Calculated properties

| Crystal | Space group | Case | Method | Remark | Result | observed |
|---|---|---|---|---|---|---|
| SrMgO$_{2}$ | Pnma, No. 62 | - | r2SCAN+D4 | doubtful: it includes the strain energy of another functional's geometry | energy of formation -2.96 eV per atom | - |
| PtRu2CoSi4 | Pm | - | GGA-PBEsol | - | net moment 0.02 μB per atom | - |
| GaAlAsSb | P3m1, No. 156 | -2% biaxial strain in the (0001) plane | SCAN | - | calculated band gap 0.48 eV | - |
| TaVO$_{5}$ | C2/m, No. 12 | - | GGA-PBEsol | - | volume 16.9 Å³ per atom | TaVO5 (Pnma): volume = 16.19 Å³/atom (diffraction) |
| In3GaO6 | R3 | -2.4% biaxial strain in the (0001) plane, other dimensions held | GW (G0W0@PBE) | - | calculated smallest direct gap 3.236 eV | - |
| ScPbPBr$_{2}$ | P$\bar{6}$m2, No. 187 | at 1.5 GPa | r2SCAN+rVV10 | - | change in volume -7.860 % | - |
| LuBiSc$_{2}$O$_{6}$ | P4/mmm, No. 123 | - | DFT-LDA | - | density 7.688 g/cm³; mean distance to the nearest neighbour 2.123 Å; lattice constant a 3.945 Å; lattice constant c 7.908 Å; mean distance from the Sc site to its 6 nearest neighbours 1.976 Å | - |
| LiVF$_{4}$ | I4$_{1}$md, No. 109 | - | HSE03 | - | largest spin moment on one atom 1.863 μB | - |
| Hf2ZrRuN4 | Pmmm | - | PET-MAD-S 1.6 (machine-learned potential) | - | volume 11.3 Å³ per atom | - |
| ZrN | P63/mmc | on the lattice of NbN | r2SCAN meta-GGA | without LO-TO splitting | top optical phonon 657 cm⁻¹ | - |
| YInAlN$_{3}$ | Imm2, No. 44 | - | GGA-PBEsol | - | calculated band gap 1.18 eV | - |
| lead hafnium oxide | P4mm, No. 99 | - | GGA-PBE | - | energy of formation -2.49 eV per atom | - |
| MgCd2Zn5O8 | P3m1 | - | SevenNet-0 (machine-learned potential) | - | volume 13.4 Å³ per atom | - |
| disilver sulfide | Fm$\bar{3}$m, No. 225 | at 4 GPa | r2SCAN+rVV10 | - | volume 18.5 Å³ per atom | Ag2S (P21/c) at ambient pressure: volume = 17.97 Å³/atom (diffraction) |
| SiWO$_{4}$ | Cmmm, No. 65 | on the lattice of SiGeO4 | DFT-LDA | - | lowest optical phonon at the zone centre (negative if imaginary) -186.6 cm⁻¹ | - |
| TaNbMoP$_{3}$ | Amm2, No. 38 | -1% uniaxial strain along [100] | GGA-PBEsol | - | volume 15.0 Å³ per atom | - |